At the HSE06 level, YCuS2 (P3m1) shows a volume per atom of 20.6 Å³/atom. Measurements on YCuS2 (Pnma) find a volume of 21.06 Å³/atom (diffraction).